Simulation summary

LDA gives Al₄P₃As (I4̄2m) a transverse speed of sound in a polycrystal of 4.139 km/s and an elastic Debye temperature of 500.2 K.

r²SCAN+D3(BJ)-ATM gives Al₂AsSb (P3m1) a transverse speed of sound in a polycrystal of 3.056 km/s and an elastic Debye temperature of 342.3 K.

PBEsol predicts that Li4SiO4 (Cmcm) has a transverse speed of sound in a polycrystal of 4.766 km/s and an elastic Debye temperature of 757.8 K.

PBEsol predicts that Al4PAs2Sb (I-42m) has a transverse speed of sound in a polycrystal of 3.233 km/s and an elastic Debye temperature of 373.1 K.

MACE-MPA-0 (machine-learned potential) predicts that NbMo (I41/amd) has a transverse speed of sound in a polycrystal of 2.827 km/s and an elastic Debye temperature of 370.4 K. Experiment gives Nb0.5Mo0.5 (alloy, bcc, Im-3m) a Debye temperature of 380 K (calorimetric).

r²SCAN+rVV10 gives aluminum (Al) a transverse speed of sound in a polycrystal of 4.009 km/s and an elastic Debye temperature of 530.6 K. As measured, Al (Fm-3m) has a transverse speed of sound of 3100 m/s (fcc, 293 K) and a Debye temperature of 398 K (fcc).

PBE gives SiGe (P6₃/mmc) a transverse speed of sound in a polycrystal of 2.419 km/s and an elastic Debye temperature of 306.4 K.

GFN1-xTB (tight binding) predicts that indium nitride (InN) (F4̄3m) has a transverse speed of sound in a polycrystal of 2.240 km/s and an elastic Debye temperature of 288.4 K. In experiments on InN (P63mc), the Debye temperature is 660 K (298 K).

PBEsol gives Al₄P₂AsSb (Cm) a transverse speed of sound in a polycrystal of 3.430 km/s and an elastic Debye temperature of 399.9 K.

r²SCAN gives In₂Al₂As₃Sb (Pm) a transverse speed of sound in a polycrystal of 2.632 km/s and an elastic Debye temperature of 290.2 K.

PBE gives ZrVSi2 (Pmmm) (on the lattice of TiVSi2) a transverse speed of sound in a polycrystal of 3.669 km/s and an elastic Debye temperature of 510.8 K.

PBEsol predicts that KCNTe (Pbcm) has a transverse speed of sound in a polycrystal of 1.488 km/s and an elastic Debye temperature of 169.1 K.

PBEsol predicts that In₂BP₂As (Imm2) has a transverse speed of sound in a polycrystal of 2.981 km/s and an elastic Debye temperature of 359.1 K.

PBE gives TiMoN (P2₁/c) a transverse speed of sound in a polycrystal of 3.535 km/s and an elastic Debye temperature of 510.8 K.

PBE predicts that Sc₄GaN₅ (C2/m) has a transverse speed of sound in a polycrystal of 5.196 km/s and an elastic Debye temperature of 766.5 K.

rev-vdW-DF2 gives tungsten diselenide (WSe₂) (Pa3̄) a transverse speed of sound in a polycrystal of 2.353 km/s and an elastic Debye temperature of 289.2 K. In experiments on WSe2 (P63/mmc), the Debye temperature is 235 K (polycrystal, calorimetric, relaxation calorimetry).

PBEsol gives NaCl-type gallium nitride a transverse speed of sound in a polycrystal of 4.559 km/s and an elastic Debye temperature of 712.0 K. Experiment gives GaN (P63mc) a transverse speed of sound of 4.444 km/s (single crystal, average of measured single-crystal elastic constants) and a Debye temperature of 600 K (298 K).

PBEsol predicts that germanium (Ge) has a transverse speed of sound in a polycrystal of 3.009 km/s and an elastic Debye temperature of 348.4 K. Experimentally, Ge (Fd-3m) has a transverse speed of sound of 3.18 km/s (298 K, quasi-isotropic) and a Debye temperature of 370 K (diamond).

PBEsol gives SnSi₄C₅ (I4̄) a transverse speed of sound in a polycrystal of 6.097 km/s and an elastic Debye temperature of 893.0 K.

PBEsol predicts that GaAl₂As₃ (P3m1) has a transverse speed of sound in a polycrystal of 3.103 km/s and an elastic Debye temperature of 361.9 K.

PBE predicts that gallium arsenide (GaAs) (R3̄m) has a transverse speed of sound in a polycrystal of 2.736 km/s and an elastic Debye temperature of 311.2 K. As measured, GaAs (F-43m) has a transverse speed of sound of 3.35 km/s (300 K) and a Debye temperature of 344 K (0 K).